At the r2SCAN level, Sr3PbHf2O9 (#164) shows a V/N of 14.2 Å3/atom.
At the r²SCAN+rVV10 level, HfSn2ZrSe8 (#156) shows a V/N of 25.9 Å3/atom.
According to r²SCAN+rVV10, YNiAl4Ge2 (R-3m) has a V/N of 18.3 Å3/atom.
According to HSE06, BaLi4Sb2 (#166) has a V/N of 24.5 Å3/atom.
At the optPBE-vdW level, AgCuHgGeTe4 (#82) (-0.8% strain applied along the [110] axis) shows a V/N of 31.8 Å3/atom.
At the MS2 level, Li2Ge2S3 (C2/m) shows a V/N of 20.2 Å3/atom.
According to rMS-RPBEl, Pb3RuFe2O9 (#123) (remark: doubtful: the cells may be in different spin or electronic states, so their differences needn't come from the stated change) has a V/N of 12.2 Å3/atom.
According to r²SCAN+SOC, In7Zn5 (Pmm2) has a V/N of 21.5 Å3/atom.
According to HSE06, SbNO (#24) has a V/N of 20.5 Å3/atom.
According to SevenNet-l3i5+D3(BJ) (machine-learned potential), AlGaTe2 (#8) (under biaxial strain of -1.5% in the (001) plane) has a V/N of 30.2 Å3/atom.
According to PBEsol, TaCo4Ge6 (I-42m) has a V/N of 14.3 Å3/atom.
According to LDA, ZnGeSe (#156) has a V/N of 18.4 Å3/atom.
At the HSE06 level, SrCaRuH6 (#216) shows a V/N of 11.2 Å3/atom.
According to mBEEF, Lu2MoWN6 (R3) has a V/N of 12.2 Å3/atom.
At the r²SCAN+SOC level, BaAgCu2 (R-3m) shows a V/N of 23.4 Å3/atom.
According to rVV10, HfMoS2Te2 (P3m1) has a V/N of 24.4 Å3/atom.
At the MACE-MPA-0+D3(BJ) (machine-learned potential) level, tetragonal CHN (remark: doubtful: it relaxed to a cell whose proportions differ from the given one's by over 8%) shows a V/N of 11.3 Å3/atom.
According to PET-MAD-S 1.6 (machine-learned potential), Pb3SnS4 (P-1) (C2/m order with 42% unlike pairs) has a V/N of 26.3 Å3/atom.
In the lab, Ag7Zr6F31 (R-3) shows a volume of 12.61 Å³/atom (diffraction). According to PBEsol, Ag7Zr6F31 (#148) has a V/N of 12.4 Å3/atom.
Experimentally, C7H6ClNO2 (P-1) at ambient pressure has a volume of 10.99 Å³/atom (293 K, diffraction). At the rVV10 level, C7H6ClNO2 (P-1) (at 4.5 GPa) shows a V/N of 8.6 Å3/atom.
At the MACE-MPA-0 (machine-learned potential) level, InGa4As3Bi2 (#160) shows a V/N of 28.6 Å3/atom.
At the optB88-vdW level, Nb6Pd3Au (#38) shows a V/N of 17.2 Å3/atom.
According to PBEsol, In2Ga3P5 (#8) (+2.4% strain applied along the [010] axis) has a V/N of 22.3 Å3/atom.
According to PBEsol, Ga4NAs2Bi (#160) has a V/N of 21.7 Å3/atom.
When SbOCl (P21/c) is measured, the volume is 22.66 Å³/atom (diffraction). According to PET-OMat-S+D3(BJ) (machine-learned potential), antimony chloride oxide (#129) has a V/N of 17.5 Å3/atom.
According to PBEsol, Y2Au2ZnHg2 (P-1) has a V/N of 21.0 Å3/atom.
At the HSE06 level, Y5CoHg4 (#123) (at 0.5 GPa) shows a V/N of 24.5 Å3/atom.
According to PET-OMat-S (machine-learned potential), TaCo (P4/nmm) has a V/N of 14.4 Å3/atom.
At the r2SCAN level, Hg3CdS4 (P-43m) shows a V/N of 26.0 Å3/atom.
At the MACE-MPA-0 (machine-learned potential) level, YbLa2O4I (#123) shows a V/N of 19.6 Å3/atom.
At the PET-OMAD-S (machine-learned potential) level, L11 PtCu (under biaxial strain of -1.6% in the (10-10) plane) shows a V/N of 13.1 Å3/atom.
According to rev-vdW-DF2, hafnium tungstate (#164) (under biaxial strain of +2% in the (0001) plane) has a V/N of 15.5 Å3/atom.